DFT (LDA) run on Ta4W in R-3m finished: mean atomic volume = 16.8 Å³/atom
r2SCAN+SOC run on MgPd₂Ag₃ in P6/mmm finished: mean atomic volume = 18.6 Å³/atom
DFT (r2SCAN) run on BeZnSe₂ in P3m1, -3% uniaxial strain along [0001] finished: mean atomic volume = 19.6 Å³/atom
DFT (PBEsol) run on chalcopyrite AgAlSe2 in I-42d finished: mean atomic volume = 24.0 Å³/atom [experimental value: volume 23.83 Å³/atom (diffraction)]